Computed values

CdZnAl4O8 [F-43m] by DFT (PBEsol) -> static dielectric constant 9.5
AlB3As4 [R3m] by DFT (PBEsol) (remark: without LO-TO splitting) -> highest-frequency Γ mode without LO–TO splitting 674 cm⁻¹
HfGeO4 [I4_1/a] by r2SCAN+D3(BJ)-ATM -> volume 10.3 A^3/atom; vs measured: volume 10.34 Å³/atom (diffraction)
BaRuCdH6 [Cm] by DFT (PBEsol) -> compression modulus 52 GPa
CaPtGe [Imm2], at 3 GPa by hybrid DFT (HSE06) -> computed electronic band gap 0.00 eV
MoTiCN [R3m], at 7.5 GPa by hybrid DFT (HSE06) (remark: without LO-TO splitting) -> highest-frequency Γ mode without LO–TO splitting 725 cm⁻¹
PdSnSeS2 [C2/m] by PBEsol+DMFT -> highest long-lived on-site d-electron moment in the paramagnetic (PM) phase 0.000 μ_B, largest instantaneous d-electron local moment 0.815 μ_B
CaMg2As2O8 [P-3] by hybrid DFT (HSE06) (remark: without LO-TO splitting) -> highest-frequency Γ mode without LO–TO splitting 1029 cm⁻¹
Au2Pt [Immm], on the lattice of Rh2Pt by r2SCAN+D3(BJ)-ATM -> electronic DOS in a window of about ±0.2 eV centered on the Fermi energy 0.315 states/eV per atom, mean Fermi speed 9.816 10⁵ m/s, direction-averaged Drude plasma frequency 7.937 eV, product of resistivity and electron mean free path, averaged over directions 8.451 10⁻¹⁶ Ω m²
Hf3TiSe5Te3 [P3m1], at 8 GPa by HISS -> computed electronic band gap 0.00 eV
BiAgSeS [P3m1] by SevenNet-0 (machine-learned potential) -> formation enthalpy -0.28 eV/atom
CaGeO [P4/nmm], on the lattice of CaGeN by DFT (r2SCAN) -> electronic DOS in a window of about ±0.2 eV centered on the Fermi energy 0.246 states/eV per atom, direction-averaged Drude plasma frequency 5.939 eV, intraband plasma frequency ω_p (E ∥ ab) 7.007 eV, c-axis unscreened plasma energy 2.760 eV, product of resistivity and electron mean free path, averaged over directions 14.35 10⁻¹⁶ Ω m², in-plane ρλ product 10.89 10⁻¹⁶ Ω m²
Mo2Ru4AgAl [R-3m], -2.4% uniaxial strain along [0001] by DFT (r2SCAN) -> mean strain normal to the load axis 0.725 %
Cu2Al2TeSeS2 [P1] by hybrid DFT (HSE06) -> Te–neighbour distance averaged over the 4 closest atoms 2.582 Å
BaSrCa2O2Te2 [P3m1] by DFT (r2SCAN) (remark: without LO-TO splitting) -> highest-frequency Γ mode without LO–TO splitting 552 cm⁻¹
Cd3Zn2Se4Te [Cm] by PET-MAD-S 1.6 (machine-learned potential) (remark: without LO-TO splitting) -> highest-frequency Γ mode without LO–TO splitting 211 cm⁻¹
Cu2HfS3 [P2_1/m] by hybrid DFT (HSE06) -> computed smallest direct gap 1.435 eV
NaLi3Cl3Br [Pm-3m] by DFT (PBEsol) (remark: doubtful) -> hole conductivity effective mass (directional harmonic mean) 1.071 m_e
AgHg2ScSe3S [Cm] by DFT (PBEsol) -> G_H 10.35 GPa, Young's modulus (Voigt–Reuss–Hill average) 29.18 GPa, Voigt-Reuss-Hill Poisson ratio ν_VRH 0.410, longitudinal wave velocity of the polycrystalline aggregate 3.254 km/s, polycrystalline transverse sound velocity 1.273 km/s
Ga4Al2P3As3 [P-4m2] by LAK -> computed electronic band gap 1.94 eV
Na3YP2O8 [C2/m] by DFT (PBEsol) -> electron effective mass 0.49 m_e
RbHgScF6 [P312] by N12 -> volume 19.3 A^3/atom
KPd2P2 [I4/mmm] by r2SCAN+SOC -> electronic DOS in a window of about ±0.2 eV centered on the Fermi energy 0.433 states/eV per atom
MgNiIn [I4mm] by r2SCAN+rVV10 -> electronic DOS in a window of about ±0.2 eV centered on the Fermi energy 0.376 states/eV per atom, mean Fermi speed 6.537 10⁵ m/s